DFT results

Crystal; Symmetry; Case; Theory; Remark; Cell volume per atom [Å³/atom]; measured
hexagonal Al3NP2; P63mc; -; DFT-PBEsol; -; 16.8; -
Ti5Ni3; P4/mmm; -; vdW-DF3-opt2; -; 14.1; -
Li2YLuS4; I-4m2; -; DFT (LDA); -; 18.7; -
orthorhombic PbSiO4; C2221; -; DFT (LDA); doubtful: it relaxed to a cell whose proportions differ from the given one's by over 8%; 13.6; -
triclinic PbCd5Te3S3; P1; -; PET-OMAD-S (machine-learned potential); -; 30.2; -
alpha-B; -; at 2.5 GPa; DFT-r2SCAN; -; 7.1; B (R-3m) at ambient pressure: volume 7.32 Å³/atom (diffraction)
trigonal BaMgAu2Al2 intermetallic; P-3m1; -; HISS+SOC; -; 23.1; -
Pt2Si; Immm; -; PET-OMat-S (machine-learned potential); -; 14.7; Pt2Si (I4/mmm): volume 15.49 Å³/atom (diffraction)